CdHg4Se3STe (No. 20), +2% biaxial strain parallel to (010)
functional: HSE06
volume: 30.1 Å^3/atom

Li2MgSiS4 (I-4), +2% biaxial strain in the (001) plane
functional: HSE06
volume: 20.5 Å^3/atom

B2SbAs (No. 8), uniaxial strain ε = +2% along [100]
functional: r²SCAN
volume: 16.1 Å^3/atom

Ta3Cu (No. 65), external pressure of 8 GPa
functional: PBEsol+SOC
volume: 15.6 Å^3/atom

CuAg3Mo2Te8 (No. 22), -1% biaxial strain parallel to (010)
functional: r2SCAN+rVV10
volume: 30.5 Å^3/atom

NiGeO2 (No. 1), external pressure of 4 GPa
functional: PET-OMat-S (machine-learned potential)
volume: 12.2 Å^3/atom

Sc3PtCu2Al3 (No. 189)
functional: AM05
volume: 16.7 Å^3/atom

Ga3N2P (R32)
functional: r2SCAN+rVV10
volume: 19.4 Å^3/atom

RhCu11 (No. 12)
functional: r2SCAN+rVV10
volume: 11.5 Å^3/atom

Zr8V (No. 139)
functional: r²SCAN
remark: not the ground state; doubtful
volume: 22.0 Å^3/atom

C7H11NO4 (No. 4), external pressure of 2 GPa
functional: HSE06+D3(BJ)
volume: 7.3 Å^3/atom
experiment: C7H11NO4 (P21) at ambient pressure: volume = 8.09 Å³/atom (100 K, diffraction)

Ti5Co2 (No. 15)
functional: r2SCAN+rVV10
volume: 15.1 Å^3/atom

Fe13Ge3 (No. 221), -0.75% biaxial strain parallel to (001)
functional: MACE-MPA-0 (machine-learned potential)
volume: 11.9 Å^3/atom

TiW2Al5 (P4/mmm), +0.5% uniaxial strain along [110]
functional: PBEsol
volume: 15.1 Å^3/atom

Sb2Si3S9 (No. 176), -1% biaxial strain parallel to (0001)
functional: rev-vdW-DF2
volume: 25.3 Å^3/atom

Zr2Ti2Si3 (C2/m)
functional: PBEsol
volume: 16.6 Å^3/atom

Ta4Pd3Au (No. 6)
functional: PBEsol
volume: 16.5 Å^3/atom

HgGaSSe (No. 186)
functional: rev-vdW-DF2
volume: 23.9 Å^3/atom

MgAgCl3 (No. 148)
functional: r²SCAN
volume: 22.2 Å^3/atom

Ba2ZnS3 (Pnma), +1.6% biaxial strain in the (001) plane
functional: PBEsol
volume: 26.2 Å^3/atom
experiment: unstrained Ba2ZnS3 (Pnma): volume = 26.74 Å³/atom (diffraction)

Ni2AgCu5 (No. 25), uniaxial strain ε = -1% along [100]
functional: PBEsol
volume: 11.7 Å^3/atom

NbRe (Cmmm)
functional: MACE-MPA-0 (machine-learned potential)
volume: 16.3 Å^3/atom

Nb2MoAl12 (Cm), -1% uniaxial strain along [010]
functional: PBEsol
volume: 16.4 Å^3/atom

Rh5Cu2 (No. 71), uniaxial strain ε = -1.2% along [001]
functional: HSE06
volume: 13.1 Å^3/atom

LiMgLa2Rh2Si4 (No. 21)
functional: PET-OMat-S (machine-learned potential)
volume: 18.5 Å^3/atom

Hg4ZnSeTe4 (No. 119), +1% biaxial strain parallel to (001)
functional: PBEsol
volume: 32.3 Å^3/atom

B2 cobalt monoaluminide
functional: EAM (force field)
volume: 13.1 Å^3/atom

CoIrF6 (No. 148)
functional: PET-OMat-S (machine-learned potential)
volume: 13.3 Å^3/atom

Y6AgIn5 (No. 65)
functional: r²SCAN
volume: 26.1 Å^3/atom

Ni3Pd (I4/mmm)
functional: MACE-MPA-0 (machine-learned potential)
volume: 12.1 Å^3/atom

Ga3Sc2In2N7 (No. 139)
functional: r²SCAN
volume: 11.1 Å^3/atom

Ag3SH2 (No. 71)
functional: vdW-DF-cx
remark: doubtful: it relaxed to a cell whose proportions differ from the given one's by over 8%
volume: 13.5 Å^3/atom